zincblende CdTe, on the lattice of HgTe / DFT (PBEsol) / hole mass (harmonic mean over directions) 0.134 m_e; vs experiment: unstrained CdTe (F-43m): hole mass 0.72 mₑ (of the heavy hole)
CaZn3O4 (calcium zinc oxide) (I-42m, no. 121) / DFT (r2SCAN) / hole mass (harmonic mean over directions) 1.155 m_e
Ba3SrTe4 (Pm-3m), +1% uniaxial strain along [110] / DFT (PBEsol) / hole mass (harmonic mean over directions) 0.354 m_e / energy relative to the unstrained cell 0.464 meV/atom / uniaxial stress, positive in tension 0.367 GPa
LiPSe2 (Cc), on the lattice of LiAsSe2 / DFT-LDA (remark: doubtful) / hole mass (harmonic mean over directions) 0.817 m_e
Ag3SbO3 (R3c, no. 161) / DFT (PBEsol) / hole mass (harmonic mean over directions) 1.151 m_e
Ca2ZrTiO6 (Pmm2) / DFT (r2SCAN) (remark: doubtful) / hole mass (harmonic mean over directions) 1.753 m_e
LiCaAlF6 (LiCAF), -0.75% biaxial strain in the (0001) plane / DFT (PBEsol) (remark: doubtful) / hole mass (harmonic mean over directions) 8.001 m_e
Y2Ga2AlN5 (R-3m) / DFT (PBEsol) / hole mass (harmonic mean over directions) 0.460 m_e